According to GFN1-xTB (tight binding), Zr2Se (space group P63/mmc) (+1% equibiaxial strain in (11-20)) (remark: doubtful: it relaxed to a cell whose proportions differ from the given one's by over 8%; without LO-TO splitting) has a highest phonon wavenumber at q = 0 (without LO–TO splitting) of 146 1/cm.
According to hybrid DFT (HSE06), TaRb2FrO4 (space group I-42m) (remark: without LO-TO splitting) has a highest phonon wavenumber at q = 0 (without LO–TO splitting) of 844 1/cm.
At the PET-OMAD-S+D3(BJ) (machine-learned potential) level, CdCa2IBr5 (space group Cm) (-1.2% strain applied along the [010] axis) (remark: without LO-TO splitting) shows a highest phonon wavenumber at q = 0 (without LO–TO splitting) of 243 1/cm.
According to EAM (force field), D022 Ni3Ta (space group I4/mmm) (remark: without LO-TO splitting) has a highest phonon wavenumber at q = 0 (without LO–TO splitting) of 293 1/cm.
According to hybrid DFT (HSE06), ZnNiPtSc (space group I-4m2) (remark: without LO-TO splitting) has a highest phonon wavenumber at q = 0 (without LO–TO splitting) of 281 1/cm.
According to DFT (r2SCAN), Mg2Pb3S3Se2 (space group R3m) (remark: without LO-TO splitting) has a highest phonon wavenumber at q = 0 (without LO–TO splitting) of 304 1/cm.
At the MACE-MPA-0 (machine-learned potential) level, Sr3GeO (space group Imma) (same cell size and shape as Ba3GeO) (remark: without LO-TO splitting) shows a highest phonon wavenumber at q = 0 (without LO–TO splitting) of 191 1/cm.
According to DFT (PBEsol), Ti2Si (space group I4/mcm) (remark: without LO-TO splitting) has a highest phonon wavenumber at q = 0 (without LO–TO splitting) of 459 1/cm.
According to r2SCAN+D3(BJ), CaRb2F4 (space group I4/mmm) (remark: without LO-TO splitting) has a highest phonon wavenumber at q = 0 (without LO–TO splitting) of 455 1/cm.
According to MACE-MPA-0 (machine-learned potential), RhTi3 (space group Fm-3m) (remark: not the ground state; without LO-TO splitting) has a highest phonon wavenumber at q = 0 (without LO–TO splitting) of 207 1/cm.
At the PET-OMAD-S (machine-learned potential) level, Al2B3N4P (space group Imm2) (remark: without LO-TO splitting) shows a highest phonon wavenumber at q = 0 (without LO–TO splitting) of 992 1/cm.
According to hybrid DFT (HSE06), GaCu2Rh (space group P4/mmm) (+2% strain applied along the [110] axis) (remark: without LO-TO splitting) has a highest phonon wavenumber at q = 0 (without LO–TO splitting) of 236 1/cm.
According to PET-MAD-S 1.6 (machine-learned potential), YCaS2 (space group P4/mmm) (remark: without LO-TO splitting) has a highest phonon wavenumber at q = 0 (without LO–TO splitting) of 277 1/cm.
At the DFT (LDA) level, HgCd2S2Te (space group Imm2) (+1.5% equibiaxial strain in (010)) (remark: without LO-TO splitting) shows a highest phonon wavenumber at q = 0 (without LO–TO splitting) of 279 1/cm.
At the PET-OMat-S (machine-learned potential) level, ScInAl2N4 (space group C2/m) (remark: without LO-TO splitting) shows a highest phonon wavenumber at q = 0 (without LO–TO splitting) of 631 1/cm.
According to MACE-MPA-0 (machine-learned potential), Heusler GaMnCo2 (uniaxial strain ∥ [110]: +1.6%, transverse dimensions constant) (remark: without LO-TO splitting) has a highest phonon wavenumber at q = 0 (without LO–TO splitting) of 221 1/cm. Experiment gives GaMnCo2 (Fm-3m) a highest zone-centre phonon of 260 cm⁻¹ (film, room-temperature infrared reflectance and transmittance).
According to PBEsol+D3(BJ)-ATM, InRh2Li (space group Fm-3m) (remark: without LO-TO splitting) has a highest phonon wavenumber at q = 0 (without LO–TO splitting) of 405 1/cm.
According to SevenNet-l3i5 (machine-learned potential), CdMgAsO4F (space group C2/c) (remark: without LO-TO splitting) has a highest phonon wavenumber at q = 0 (without LO–TO splitting) of 816 1/cm.
According to DFT (r2SCAN), Al3P2As (space group P3m1) (remark: without LO-TO splitting) has a highest phonon wavenumber at q = 0 (without LO–TO splitting) of 444 1/cm.
At the WC level, Zr3MgP (space group Pm-3m) (remark: without LO-TO splitting) shows a highest phonon wavenumber at q = 0 (without LO–TO splitting) of 513 1/cm.
According to hybrid DFT (HSE06), CuAuCa2 (space group Fm-3m) (remark: without LO-TO splitting) has a highest phonon wavenumber at q = 0 (without LO–TO splitting) of 204 1/cm.
At the DFT (PBEsol) level, PbO2 (space group I4/m) (remark: without LO-TO splitting) shows a highest phonon wavenumber at q = 0 (without LO–TO splitting) of 604 1/cm. Measurements on PbO2 (P42/mnm) find a highest zone-centre phonon of 653 cm⁻¹ (Raman).
At the HISS level, NbNi2 (space group P6/mmm) (remark: without LO-TO splitting) shows a highest phonon wavenumber at q = 0 (without LO–TO splitting) of 282 1/cm.
According to DFT (r2SCAN), NaLi2MoF6 (space group R-3) (+3% uniaxial strain along [0001], other dimensions held) (remark: without LO-TO splitting) has a highest phonon wavenumber at q = 0 (without LO–TO splitting) of 519 1/cm.